DFT results

crystal & space group & system & functional & remark & net spin moment [μB/atom] & experimental value \\
\hline
cubic TiZn$_{2}$ & Fd$\bar{3}$m & started as R32 & PBEsol & - & 0.35 & - \\
hexagonal KYCr$_{2}$O$_{6}$ & P$\bar{6}$m2 & - & PBE & - & 0.30 & - \\
tetragonal Fe$_{2}$RuPd & P4/mmm & - & PBE & not the ground state & 1.18 & - \\
rhombohedral BiRuLa$_{2}$O$_{6}$ & R3 & - & HSE03 & - & 0.10 & - \\
MnRu2Co & P3m1 & - & LDA (VWN) & - & 0.00 & - \\
TiBiFe₂O₆ (titanium bismuth iron oxide) & R3 & - & PBEsol & - & 0.02 & - \\
L12 PdFe$_{3}$ & - & - & PBEsol & - & 2.11 & - \\
orthorhombic Mn$_{7}$FeNi$_{8}$ & Fmmm & +0.5% uniaxial strain along [100] & PBE & - & 2.15 & - \\
CoPt2Ni & Pmmm & - & PBE & - & 0.83 & - \\
MnRu2Al & I4/mmm & -1% biaxial strain in the (001) plane & r2SCAN+rVV10 & - & 0.00 & - \\
trigonal VSn$_{3}$S$_{4}$Se$_{4}$ & P$\bar{3}$m1 & -2% uniaxial strain along [1-100] & PBE+D3(BJ) & - & 0.09 & - \\
triclinic SrV$_{2}$P$_{4}$O$_{14}$ & P$\bar{1}$ & - & PBE+U & - & 0.19 & - \\
tetragonal FeGa$_{2}$ & P4/mmm & - & PBEsol & - & 0.59 & - \\
Y2Mn2O7 & Fd-3m & spins ferromagnetic & LDA+U & - & 0.55 & Y2Mn2O7 (Fd-3m): saturation moment per atom = 0.4818 μB (powder, 5 K, magnetization versus field) \\
Rb2KVF6 & Fm-3m & - & RPBE & - & 0.20 & - \\
trigonal Rb$_{3}$NaNi$_{2}$F$_{8}$ & P$\bar{3}$m1 & - & PBE+U & - & 0.29 & - \\